Simulation summary

[LDA] indium bismuthide (space group Fm-3m): mean atomic volume = 29.1 Å^3/atom; vs experimental value: InBi (P4/nmm): volume 29.88 Å³/atom (diffraction)
[SevenNet-0 (machine-learned potential)] C4OZr8 (space group P-4m2), +0.5% (001) biaxial strain: mean atomic volume = 16.1 Å^3/atom
[PBEsol] TaCoIrAl5 (space group P2), Pmm2 order: mean atomic volume = 14.2 Å^3/atom
[PET-OMat-S (machine-learned potential)] ordered Hg0.125Mg0.875S0.75Se0.25 (space group P3m1): mean atomic volume = 24.5 Å^3/atom
[HSE12s] Al6Co5 (space group Immm): mean atomic volume = 11.8 Å^3/atom
[PBEsol] BaCu2Ga2 (space group P4/nmm): mean atomic volume = 19.7 Å^3/atom
[PET-OMat-S (machine-learned potential)] Cs2F5ORbTa (space group I4mm): mean atomic volume = 22.0 Å^3/atom
[r²SCAN+rVV10] MgIrRuMnC (space group Pmmm) (remark: not the ground state): mean atomic volume = 13.1 Å^3/atom
[HSE06+D3(BJ)] ordered Zr0.2Ti0.8Se2 (space group P-3m1), at p = 4 GPa: mean atomic volume = 19.4 Å^3/atom
[PBEsol] MgOPb3 (space group Pm-3m): mean atomic volume = 24.5 Å^3/atom
[r2SCAN] IrNb4Ti5 (space group P4/mmm): mean atomic volume = 16.8 Å^3/atom
[SCAN] ordered Cs0.5Rb1.5PdH4 (space group P-4), at p = 2 GPa: mean atomic volume = 19.3 Å^3/atom
[r2SCAN] AuCu2Ni3Sn2 (space group Amm2), +3% uniaxial strain parallel to [001]: mean atomic volume = 14.3 Å^3/atom
[PBEsol] Fe4Ge (space group I4/m), spins parallel: mean atomic volume = 11.3 Å^3/atom
[PBEsol] FeLaSi3 (space group I4mm), -4.5% uniaxial strain parallel to [110]: mean atomic volume = 16.3 Å^3/atom
[r²SCAN+D3(BJ)] C3H6N8 (space group P-1), at 1 GPa: mean atomic volume = 8.0 Å^3/atom; vs experimental value: C3H6N8 (P-1) at ambient pressure: volume 8.57 Å³/atom (150 K, diffraction)
[TM] O8Si3Ti (space group Cmmm): mean atomic volume = 8.5 Å^3/atom
[PBEsol] ScAl2BN4 (space group R3m): mean atomic volume = 10.2 Å^3/atom
[PET-OMat-S (machine-learned potential)] Ge7Si2Sn3 (space group Cm), +1% (010) biaxial strain: mean atomic volume = 26.5 Å^3/atom
[PET-MAD-S 1.6+D3(BJ) (machine-learned potential)] C6H6N2O4S (space group Cc): mean atomic volume = 10.0 Å^3/atom; vs experimental value: volume 10.65 Å³/atom (291 K, diffraction)
[r²SCAN+D3(BJ)] krypton (space group Fm-3m): mean atomic volume = 46.3 Å^3/atom
[HSE06] Co5Ir (space group P-62m) (remark: doubtful: it relaxed to a cell whose proportions differ from the given one's by over 8%): mean atomic volume = 12.1 Å^3/atom
[CHGNet 0.3.0 (machine-learned potential)] Ti3MoRu3Co (space group P4mm), +2% biaxial strain in the (100) plane: mean atomic volume = 14.5 Å^3/atom
[PET-MAD-S 1.6 (machine-learned potential)] CuIn3Lu4 (space group P4/mmm), +1.6% (001) biaxial strain: mean atomic volume = 23.4 Å^3/atom
[TPSS] Pb2SeS (space group P4/mmm), -0.75% biaxial strain in the (001) plane: mean atomic volume = 27.7 Å^3/atom
[LAK] Al2BaO6Zr (space group P4/mmm): mean atomic volume = 10.7 Å^3/atom
[PBEsol] NZn2 (space group P42/mnm): mean atomic volume = 12.5 Å^3/atom
[HSE06] FrRb2SbTe4 (space group I-42m): mean atomic volume = 47.4 Å^3/atom
[r²SCAN+rVV10] PdV6W (space group Fmmm): mean atomic volume = 13.6 Å^3/atom
[PET-OMat-S (machine-learned potential)] Lu6Se5 (space group C2/m), +0.8% (001) biaxial strain: mean atomic volume = 23.8 Å^3/atom
[r2SCAN] SrCuO6I (space group P-31c), -1% biaxial strain in the (0001) plane: mean atomic volume = 13.5 Å^3/atom
[PBEsol] CoHfScZn (space group P4mm): mean atomic volume = 16.3 Å^3/atom